Calculated properties

When ordered Hg₀.₈Zn₀.₂Te in I4̄m2, No. 119 is calculated with Stillinger-Weber (force field), the V/N is 33 Å3/atom.
We ran PET-OMAD-S (machine-learned potential) on AsGa₆P₅ in Cm, No. 8 and found that its V/N is 21 Å3/atom.
We ran DFT (PBEsol) on ordered In₀.₅Ga₀.₂₅Al₀.₂₅N in P3m1, No. 156 (P3m1 chemical order, 20% hetero-pairs) and found that its V/N is 13 Å3/atom.
We ran revTPSS on ordered Ta₀.₁₂₅Nb₀.₈₇₅N in Fmm2, No. 42 and found that its V/N is 11 Å3/atom.
We ran PET-OMat-S (machine-learned potential) on Al₂CoRh in P4/mmm, No. 123 (P = 12 GPa) and found that its V/N is 12 Å3/atom.
When BIn₅N₆ in Cm, No. 8 is calculated with DFT (PBE), the V/N is 14 Å3/atom.
Measurements on CuNaO (I4/mmm) find a volume of 15.27 Å³/atom (diffraction). We ran PBEsol+U on CuNaO in I4/mmm, No. 139 and found that its V/N is 15 Å3/atom.
We ran rev-vdW-DF2 on CaO₃SnZn in P4mm, No. 99 and found that its V/N is 16 Å3/atom.
Experimentally, GaSc (Cmcm) has a volume of 19.98 Å³/atom (diffraction). When GaSc in Pm3̄m, No. 221 is calculated with RPBE, the V/N is 20 Å3/atom.
We ran PET-MAD-S 1.6 (machine-learned potential) on B₂InO₆Sc in R3̄, No. 148 (-1.2% strain applied along the [11̄00] axis) and found that its V/N is 10 Å3/atom.
When ordered Ta₀.₅Nb₀.₅N in P6̄m2, No. 187 is calculated with PET-OMAD-S (machine-learned potential), the V/N is 11 Å3/atom.
We ran MACE-MPA-0 (machine-learned potential) on SbAlPAs in P3m1 and found that its V/N is 30 Å3/atom.
When LaMn₂Rh in Ama2, No. 40 is calculated with DFT (PBE), the V/N is 18 Å3/atom.
We ran SevenNet-0 (machine-learned potential) on AsNbO₆Pb₂ in Pmm2, No. 25 (remark: doubtful: it relaxed to a cell whose proportions differ from the given one's by over 8%) and found that its V/N is 16 Å3/atom.
We ran DFT (PBE) on AuGaTe₂ in P4/nmm, No. 129 (+3% isotropic strain within the (001) plane) and found that its V/N is 26 Å3/atom.
When ScInO3 in P63/mmc is calculated with r2SCAN meta-GGA, the V/N is 13 Å3/atom.